First-principles data

hybrid DFT (HSE06) predicts that Sr2AlSbO6 (I4/m, tetragonal) has a magnetic moment of 0.0 μB per atom.
DFT (r2SCAN) predicts that ThSi2-type barium digermanide has a spin polarisation of the current, negative for the minority spin of 0.00 %, a lowest plasma frequency of any direction of 2.28 eV, a highest plasma frequency of any direction of 2.94 eV, a resistivity times mean free path of 32.3 10⁻¹⁶ Ω m², a resistivity times mean free path, along the best axis of 28.4 10⁻¹⁶ Ω m² and a resistivity times mean free path, along the worst axis of 44.5 10⁻¹⁶ Ω m².
r²SCANh gives chalcopyrite LiGaTe2 (I-42d) a calculated least direct gap of 2.73 eV, a calculated band gap with spin-orbit coupling of 2.34 eV, a density of 4.60 g/cm³ and an energy above competing phases of -33 meV/atom. In experiments on it, the band gap is 2.31 eV (chalcopyrite) and the band gap is 2.41 eV (chalcopyrite, single crystal, 298 K).
a learned potential, at 300 K with vibrations, on a structure that the potential relaxed and DFT didn't gives NiO (Fm-3m) a volume at 300 K with vibrations by a learned potential of 9.14 Å³ per atom. Measurements on it find a volume of 9.11 Å³/atom (diffraction).
DFT (r2SCAN) gives Mg6MnS8 (Fm-3m, cubic) a shear modulus of 48 GPa and a Young's modulus of 117 GPa.
r²SCAN+rVV10 gives SnGe4Te4Se (R3m) a bulk modulus of 38 GPa.
hybrid DFT (HSE06) gives AgCuInGaTe4 (I-4, tetragonal) a calculated least direct gap of 1.09 eV, a density of 5.86 g/cm³ and an energy above competing phases of 6 meV/atom.
DD-RSH-CAM with spin-orbit coupling gives BaZnOS (Cmcm) a calculated excess of the least direct gap over the band gap by DD-RSH-CAM of 0.36 eV.
DFT (r2SCAN) gives HfTiN2 (R-3m) a magnetic moment of 0.0 μB per atom.
r²SCAN+rVV10 gives InSbTe2 (R3m, rhombohedral) a rise of the highest Raman-active line for 1% of linear compression of 1.30 cm⁻¹.
r²SCAN+rVV10 predicts that Li2MgHfS4 (C2/m, monoclinic) (temperature: 300) has a lattice thermal conductivity along c at 300 K by the Boltzmann equation in r2SCAN of 2.27 W/(m K).
DFT (r2SCAN) predicts that CaGeTe2 (P4/mmm, tetragonal) has a volume of 30 Å³ per atom.